{"formula": "UPd2Pb2", "sg": "#139", "xc": "LDA", "mean atomic volume [Å³/atom]": 22.2}
{"formula": "Ti2MnPt2CoAl2", "sg": "#21", "case": "ordered P-4m2 structure", "xc": "PBEsol", "mean atomic volume [Å³/atom]": 13.5}
{"formula": "Cs2TeCl4Br2", "sg": "#139", "xc": "PBEsol", "mean atomic volume [Å³/atom]": 33.0}
{"formula": "HfTa2Te6", "sg": "C2/m", "case": "at 1 GPa", "xc": "rev-vdW-DF2", "mean atomic volume [Å³/atom]": 26.8}
{"formula": "BeZn3TeS3", "sg": "#160", "case": "ordering with Cm symmetry, 50% of pairs unlike", "xc": "PBEsol", "mean atomic volume [Å³/atom]": 19.8}
{"formula": "Sr2TcO4", "sg": "I4/mmm", "xc": "MACE-MPA-0 (machine-learned potential)", "mean atomic volume [Å³/atom]": 14.0}
{"formula": "NbCoGe", "sg": "#62", "case": "uniaxial strain ε = +2.25% along [001]", "xc": "r²SCAN", "mean atomic volume [Å³/atom]": 14.0}
{"formula": "MoOBr4", "sg": "I4", "xc": "optPBE-vdW", "mean atomic volume [Å³/atom]": 27.5}
{"formula": "ZrTaCSn", "sg": "#164", "xc": "r²SCAN", "mean atomic volume [Å³/atom]": 16.9}
{"formula": "TaRuCoAl", "sg": "#47", "xc": "HSEsol", "mean atomic volume [Å³/atom]": 13.7}
{"formula": "La2NiCu", "sg": "P4/mmm", "xc": "r²SCAN", "mean atomic volume [Å³/atom]": 23.1}
{"formula": "Ba4NiBiO8", "sg": "#65", "xc": "MACE-MPA-0 (machine-learned potential)", "mean atomic volume [Å³/atom]": 17.0}
{"formula": "C5H16N2O10P2", "sg": "P-1", "case": "at 2 GPa", "experiment": "C5H16N2O10P2 (P-1) at ambient pressure: volume = 8.76 Å³/atom (193 K, diffraction)", "xc": "r2SCAN+D3(BJ)", "remark": "doubtful: the cell isn't fully relaxed", "mean atomic volume [Å³/atom]": 7.9}
{"formula": "Sr2Ca2Bi2Se", "sg": "I4/mmm", "case": "at 1 GPa", "xc": "PET-OMAD-S (machine-learned potential)", "mean atomic volume [Å³/atom]": 33.9}
{"formula": "CaK2Se2", "sg": "#164", "case": "under biaxial strain of +0.8% in the (10-10) plane", "xc": "r²SCAN", "mean atomic volume [Å³/atom]": 31.8}
{"formula": "Mn3FeSn2F12", "sg": "#5", "xc": "r²SCAN", "mean atomic volume [Å³/atom]": 14.9}